{"formula": "ordered Hf0.75Ti0.25Se2", "case": "sheet, uniaxially strained in-plane by +0.5%, normal to a shortest lattice vector", "xc": "GLLB-SC", "calculated E_gap [eV]": 0.83}
{"formula": "In4CuNi6Pd", "sg": "No. 25", "xc": "PW91", "calculated E_gap [eV]": 0.00}
{"formula": "CdBa2B6O12", "sg": "No. 148", "case": "sheared by +4.5% between the [1-100] and [0001] axes", "xc": "DFT-PBE", "calculated E_gap [eV]": 4.31, "experiment": "unstrained CdBa2B6O12 (R-3): band gap 4.59 eV (powder, UV-vis-NIR diffuse reflectance)"}
{"formula": "ZnCdAsCl", "sg": "No. 160", "case": "at 1 GPa", "xc": "DFT-PBEsol", "calculated E_gap [eV]": 0.00}
{"formula": "ordered Ba1.5Sr0.5OBr2", "sg": "No. 8", "xc": "DFT (r2SCAN)", "calculated E_gap [eV]": 3.79}
{"formula": "Mg3SbBi", "sg": "No. 156", "case": "biaxial ε_∥ = -0.8%, (0001) plane", "xc": "DFT-PBE", "remark": "doubtful: the gap is so narrow that the bands may be crossed or inverted", "calculated E_gap [eV]": 0.05}
{"formula": "BiCuS2", "sg": "No. 166", "case": "cell parameters taken from CuBiSe2", "xc": "DFT (r2SCAN)", "calculated E_gap [eV]": 0.59, "experiment": "unstrained BiCuS2 (Pnma): band gap 1.65 eV"}
{"formula": "Al3ZnNi4", "sg": "No. 123", "xc": "DFT-PBE", "calculated E_gap [eV]": 0.00}
{"formula": "InAlO3", "sg": "No. 167", "xc": "PBE0@PBE", "calculated E_gap [eV]": 4.18}
{"formula": "Sn2ZrGeSi2N8", "sg": "No. 6", "case": "under uniaxial strain of -1.5% in the [001] direction", "xc": "DFT (LDA)", "calculated E_gap [eV]": 1.55}
{"formula": "GeBiSbTe4", "sg": "No. 12", "case": "biaxial ε_∥ = +1%, (001) plane", "xc": "DFT-PBE", "calculated E_gap [eV]": 0.00, "experiment": "unstrained GeBiSbTe4 (trigonal, R-3m): band gap 0.2 eV"}
{"formula": "cubic perovskite BaNbO3", "sg": "Pm-3m", "case": "at 6 GPa", "xc": "r²SCAN+rVV10", "calculated E_gap [eV]": 0.00}
{"formula": "VHf3Si8", "sg": "No. 21", "xc": "r²SCAN+rVV10", "calculated E_gap [eV]": 0.00}
{"formula": "HfZrO4", "sg": "I-4m2", "xc": "GW (G0W0 from PBEsol)", "calculated E_gap [eV]": 5.99}
{"formula": "ordered AgTa0.5Nb0.5O3", "sg": "No. 148", "xc": "DFT (LDA)", "calculated E_gap [eV]": 1.36}
{"formula": "ordered Zr1.5Hf1.5N4", "sg": "No. 44", "xc": "HSE03", "calculated E_gap [eV]": 1.55}
{"formula": "AlBa2SbO6", "sg": "No. 123", "xc": "HSEsol", "calculated E_gap [eV]": 1.82}
{"formula": "ordered Hf0.5Zr1.5WN3", "sg": "No. 164", "xc": "HSEsol", "calculated E_gap [eV]": 0.00}
{"formula": "PbSnBr4", "sg": "No. 10", "xc": "rev-vdW-DF2", "calculated E_gap [eV]": 1.96}
{"formula": "willemite-II Si3N4", "sg": "I-43d", "case": "-1% uniaxial strain along [111]", "xc": "HSE06@PBE", "calculated E_gap [eV]": 5.48, "experiment": "unstrained Si3N4 (amorphous): band gap 5.0 eV (298 K)"}
{"formula": "ordered In0.25Al0.75N", "sg": "No. 8", "case": "under uniaxial strain of +0.5% in the [001] direction", "xc": "HSE06@PBE", "calculated E_gap [eV]": 3.46}
{"formula": "AlIn2GaN4", "sg": "Cm", "xc": "GW (G0W0 from PBE)", "calculated E_gap [eV]": 1.35}
{"formula": "NbPt2S2Te4", "sg": "P3m1", "case": "-1% biaxial strain in the (0001) plane", "xc": "DFT (LDA)", "calculated E_gap [eV]": 0.00}
{"formula": "A15 GaMo3", "case": "under uniaxial strain of +1.5% in the [001] direction", "xc": "DFT (r2SCAN)", "calculated E_gap [eV]": 0.00, "experiment": "unstrained GaMo3 (Pm-3n): band gap 0 eV (a metal, no gap)"}
{"formula": "InYSi2O7", "sg": "No. 5", "case": "under uniaxial strain of -2% in the [001] direction", "xc": "HSE06@PBE", "calculated E_gap [eV]": 5.23}
{"formula": "tetragonal trizinc diphosphide", "case": "biaxial ε_∥ = -1%, (100) plane", "xc": "PBE0@PBE", "calculated E_gap [eV]": 1.62, "experiment": "unstrained Zn3P2 (P42/nmc): band gap 1.5 eV (300 K, direct)"}
{"formula": "Sb4S3Te3", "sg": "P2/m", "xc": "PBE+D3(BJ)", "calculated E_gap [eV]": 0.00}
{"formula": "Ir4KO8", "sg": "No. 87", "case": "biaxial ε_∥ = -1%, (001) plane", "xc": "DFT-PBE", "calculated E_gap [eV]": 0.00}
{"formula": "GeSnSe4", "case": "sheet, +3.2% biaxial strain in its plane", "xc": "DFT (r2SCAN)", "calculated E_gap [eV]": 0.60}
{"formula": "CdZnTe2", "sg": "P63mc", "xc": "DFT (LDA)", "calculated E_gap [eV]": 0.39}
{"formula": "Ca6PAsCl6", "sg": "No. 123", "xc": "DFT-PBE", "calculated E_gap [eV]": 1.83}
{"formula": "Ni6PtMn", "sg": "No. 25", "xc": "DFT-PBEsol", "calculated E_gap [eV]": 0.00}